{"compound": "cubic Co₂O₇Pd₂", "space_group": "Fd-3m", "method": "r²SCAN+U", "1D u_rms(Co) at 0 K [Å]": 0.041, "1D u_rms(Pd) at 0 K [Å]": 0.029, "1D u_rms(O) at 0 K [Å]": 0.054}
{"compound": "monoclinic BiGaO₅Sr", "space_group": "C2/c", "method": "r²SCAN + spin-orbit coupling", "undoped electrical conductivity over relaxation time along the best-conducting direction at 900 K [×10¹⁸ per Ω m s]": 0.00051, "undoped electrical conductivity over relaxation time along the second principal axis at 900 K [×10¹⁸ per Ω m s]": 0.00049, "smallest principal value of intrinsic σ/τ at 900 K [×10¹⁸ per Ω m s]": 0.00045}
{"compound": "trigonal In₄O₉Sc₂", "space_group": "P-3c1", "system": "calculated at 300 K", "method": "r2SCAN", "frequency ω at which the normalized cumulative κL reaches 50% [1/cm]": 64, "frequency ω at which the normalized cumulative κL reaches 90% [1/cm]": 123}
{"compound": "fibrous red phosphorus", "system": "p-type carriers", "method": "r²SCAN + spin-orbit coupling", "maximum power factor divided by relaxation time at 300 K [×10¹⁰ W/(m K² s)]": 9.5, "maximum power factor divided by relaxation time at 600 K [×10¹⁰ W/(m K² s)]": 17, "maximum power factor divided by relaxation time at 900 K [×10¹⁰ W/(m K² s)]": 21}
{"compound": "orthorhombic BBaBiO₄", "space_group": "Pnma", "system": "calculated at 300 K", "method": "r2SCAN", "κ-weighted median phonon group velocity for transport along the least conductive direction [km/s]": 1.4, "median relaxation time of heat-carrying phonons along the lowest-κ direction [ps]": 18}
{"compound": "1T-ZrS2", "space_group": "P-3m1", "method": "r²SCAN+rVV10", "pressure coefficient of the highest-frequency mode [cm-1/GPa]": 2.6, "Grüneisen parameter of the highest-frequency mode": 0.24, "minimum mode Grüneisen parameter for frequencies at or above 50 cm-1": 0.24, "elastic bulk modulus [GPa]": 29, "measured": "bulk modulus = 32.7 GPa (powder, synchrotron XRD without pressure medium)"}
{"compound": "orthorhombic S₃Sc₄Se", "space_group": "Cmmm", "method": "r2SCAN", "superconducting critical temperature Tc at μ* = 0.10 [K]": 3.0, "superconducting critical temperature Tc at μ* = 0.16 [K]": 1.0}
{"compound": "rhombohedral MgO₆Ti₂Zn", "space_group": "R3", "system": "calculated at 300 K", "method": "r2SCAN", "lattice component of thermal conductivity (κl) [W/m-K]": 6.4, "isotopically pure κph [W/m-K]": 6.5, "lattice contribution to the thermal conductivity with 100 nm grains [W/m-K]": 4.1, "thermal diffusivity of the lattice [mm²/s]": 2.1, "CV per unit volume [MJ/(m³ K)]": 3.02, "Cv-weighted anharmonic phonon linewidth as % of frequency": 2.6}
{"compound": "monoclinic BaBeO₄Si", "space_group": "Cm", "system": "p-type carriers", "method": "r²SCAN + spin-orbit coupling", "maximum power factor divided by relaxation time at 300 K [×10¹⁰ W/(m K² s)]": 18, "maximum power factor divided by relaxation time at 600 K [×10¹⁰ W/(m K² s)]": 36, "maximum power factor divided by relaxation time at 900 K [×10¹⁰ W/(m K² s)]": 45}
{"compound": "NiAs-type scandium monotelluride", "system": "calculated at 300 K", "method": "r²SCAN+rVV10", "third- to second-order force ratio F3/F2 in percent at classical thermal displacements": 19, "percentage contribution of four-phonon processes to the scattering of heat-carrying phonons": 9, "percentage of κ_lat carried by phonon coherences": 1}
{"compound": "tetragonal CuOScSe", "space_group": "P4/nmm", "system": "n-type conduction", "method": "r²SCAN + spin-orbit coupling", "remark": "The undoped crystal's own electrons and holes change the coefficient by 10 μV/K or more up to 10¹⁸ per cm³ at 900 K, and the second set's often at heavier doping and lower temperature too. Those values hang on the gap, and on giving electrons and holes the same relaxation time. r2SCAN usually makes a gap too narrow. HSE06 gives these bands a gap of 2.19 eV", "600 K Seebeck coefficient when doped to 1e+18 carriers per cubic centimeter [μV/K]": -773, "600 K Seebeck coefficient when doped to 1e+19 carriers per cubic centimeter [μV/K]": -574, "600 K Seebeck coefficient when doped to 1e+20 carriers per cubic centimeter [μV/K]": -376, "600 K Seebeck coefficient when doped to 1e+21 carriers per cubic centimeter [μV/K]": -180}
{"compound": "BaCaZr2O6", "space_group": "Imm2", "system": "electrons", "method": "HSE06 + spin-orbit coupling", "600 K Seebeck coefficient when doped to 1e+18 carriers per cubic centimeter [μV/K]": -649, "600 K Seebeck coefficient when doped to 1e+19 carriers per cubic centimeter [μV/K]": -453, "600 K Seebeck coefficient when doped to 1e+20 carriers per cubic centimeter [μV/K]": -269, "600 K Seebeck coefficient when doped to 1e+21 carriers per cubic centimeter [μV/K]": -130}